{"formula": "NiAs-type CrSe", "sg": "P63/mmc", "case": "+5.4% shear strain between [1-100] and [0001]", "xc": "WC", "remark": "not the ground state", "N(E) within ~0.2 eV of EF [states/eV per atom]": 0.612, "spin polarization near the Fermi level [%]": 38.33, "maximum spin magnetic moment on a single atom [μB]": 3.456, "measured": "unstrained CrSe (P63/mmc): ordered moment 2.9 μB (powder, for Cr, in the basal plane, neutron diffraction)"}
{"formula": "tetragonal BrCdI", "sg": "P4/nmm", "case": "lattice parameters set to PbIBr values", "xc": "PW91", "remark": "doubtful", "N(E) within ~0.2 eV of EF [states/eV per atom]": 0.176}
{"formula": "cubic Yb", "sg": "Im-3m", "xc": "PBEsol+SOC", "N(E) within ~0.2 eV of EF [states/eV per atom]": 2.791, "mean Fermi speed [10⁵ m/s]": 0.759}
{"formula": "hexagonal close-packed Cd", "xc": "DFT (PBEsol)", "N(E) within ~0.2 eV of EF [states/eV per atom]": 0.209}